C3H6Cl4CuN2O (P21/c): calculated and measured properties

Volume: expt.: 13.40 Å³/atom (diffraction) | calculated: r2SCAN+rVV10 12.84 Å³/atom